DFT results

Crystal; Symmetry; Case; Functional; Remark; Result; experiment
HRhS2; Pmn21; (010) in-plane biaxial strain of -2%; HSE06+D3; -; "computed minimum direct band gap 1.820 eV; strain energy 7.807 meV atom⁻¹; average in-plane stress (tensile positive) -4.178 GPa"; -
cubic double perovskite strontium aluminum tantalate; -; at 2.5 GPa; PBEsol; -; volume 11.6 Å^3/atom; -
intermetallic Zn4GaSn; Pmmm; -; SG4; -; E_f 0.06 eV per atom; -
InGa3P3Bi; R3m; -; PBEsol; -; lowest zone-center optical phonon frequency (negative if imaginary) 13.23 cm^-1; -
tau-manganese aluminum; -; +0.5% [100] uniaxial strain; BEEF-vdW; without LO-TO splitting; highest phonon wavenumber at q = 0 (without LO–TO splitting) 330 cm^-1; -
B20 PtAl; P213; +2.4% uniaxial strain along [111]; AM05; -; "electronic DOS in a window of about ±0.2 eV centered on the Fermi energy 0.206 states/eV per atom; strain energy 5.165 meV atom⁻¹; uniaxial stress σ (positive in tension) 4.806 GPa"; -
Ca4Pt2FeNiN2; I4/mmm; -; HSE06; doubtful; net magnetization 0.19 μB per atom; -
InPt2Te3; P-3m1; -; PBEsol; -; "electronic DOS in a window of about ±0.2 eV centered on the Fermi energy 0.417 states/eV per atom; G_Hill 30.14 GPa; polycrystalline Young's modulus (Hill) 79.48 GPa; C11 124.3 GPa; C12 48.56 GPa; C13 59.79 GPa"; -
Al2S2Te; C2/m; -; HSE06+D3(BJ); -; E_f -0.97 eV per atom; -
tin zinc nitride Sn2ZnN; P63/mmc; -; PBEsol; doubtful; electronic DOS in a window of about ±0.2 eV centered on the Fermi energy 0.382 states/eV per atom; -
intermetallic BaZnInGa2; Imm2; -; HSE06; doubtful: it includes the strain energy of another functional's geometry; E_f -0.42 eV per atom; -
B2AsP; P3m1; 3:3 superlattice; r2SCAN; -; "ρ_calc 4.178 g/cm^3; mean nearest-neighbour distance 1.995 Å; cell parameter a 3.297 Å; unit cell dimension c 16.15 Å; mean interatomic distance between phosphorus and its 4 nearest neighbouring atoms 1.996 Å; mean interatomic distance between arsenic and its 4 nearest neighbouring atoms 2.042 Å"; -
Pb3SeTe2; Immm; -; PBEsol; -; volume 31.7 Å^3/atom; -
CaOBr; C2/m; -; MACE-MPA-0+D3(BJ) (machine-learned potential); -; "G_Hill 11.03 GPa; polycrystalline Young's modulus (Hill) 28.08 GPa; νH 0.273"; -
Sr2AgHg; Amm2; -; PET-OMAD-S (machine-learned potential); -; lowest zone-center optical phonon frequency (negative if imaginary) 64.02 cm^-1; -
yttrium nickel telluride Y2Ni2Te; P-6m2; -; SevenNet-0 (machine-learned potential); -; bulk modulus 66 GPa; -
Ba3Mg2Cu2P4; P-3m1; -; PBEsol; without LO-TO splitting; highest phonon wavenumber at q = 0 (without LO–TO splitting) 324 cm^-1; -
Ag2HgGeSSe3; Cm; under biaxial strain of +1% in the (001) plane, other dimensions fixed; PET-OMAD-S (machine-learned potential); -; "strain energy 1.748 meV atom⁻¹; average in-plane stress (tensile positive) 1.089 GPa"; -
intermetallic HfNbRh6; P4/mmm; -; PBEsol; -; bulk modulus 264 GPa; -
Hf2TiS3; P-62c; -; PET-OMAD-S (machine-learned potential); -; bulk modulus 151 GPa; -
H5NBr2; Imm2; -; PBEsol+D3(BJ); -; E_f -0.77 eV per atom; -
K2SiGeH6; Pm; -; PBEsol; -; "lowest zone-center optical phonon frequency (negative if imaginary) 67.71 cm^-1; ⟨ε∞⟩ 4.231; directionally averaged long-wavelength refractive index 2.057"; -
TiSn2Se6; C2/m; -; r²SCAN+D3(BJ); -; average Ti-site bond length (6 nearest neighbors) 2.595 Å; -
ordered Sc0.625Ga0.375N; P4mm; -; PBEsol; -; "mh* (harmonic average over directions) 0.363 m₀; G_Hill 144.2 GPa; polycrystalline Young's modulus (Hill) 352.4 GPa; C11 365.9 GPa; C12 110.2 GPa"; -
Ag4Al; Immm; -; r2SCAN; without LO-TO splitting; highest phonon wavenumber at q = 0 (without LO–TO splitting) 210 cm^-1; -
cesium calcium iodide Cs2CaI4; I4/mmm; (001) in-plane biaxial strain of +1.6%; r2SCAN; -; "strain energy 2.194 meV atom⁻¹; average in-plane stress (tensile positive) 0.407 GPa"; -
intermetallic IrRu3; P63/mmc; -; revTPSS; -; electronic DOS in a window of about ±0.4 eV centered on the Fermi energy 0.851 states/eV per atom; -
CaZr2TeO8; Cmmm; -; PBEsol; -; "shear sound speed (polycrystalline) 3.959 km/s; ΘD (elastic) 563.7 K"; -
yttrium lutetium mercury oxide YLuHgO2; I4mm; using the YLuAgO2 cell parameters; PBEsol; without LO-TO splitting; highest phonon wavenumber at q = 0 (without LO–TO splitting) 538 cm^-1; -
ScSI; R-3m; -; HSE06+D3(BJ); -; computed minimum direct band gap 2.851 eV; -
A15 Mo3Pt; Pm-3n; -; MS0; -; volume 15.3 Å^3/atom; volume 15.50 Å³/atom (diffraction)
intermetallic Mo2PdIr5; Amm2; -; r2SCAN; -; volume 14.4 Å^3/atom; -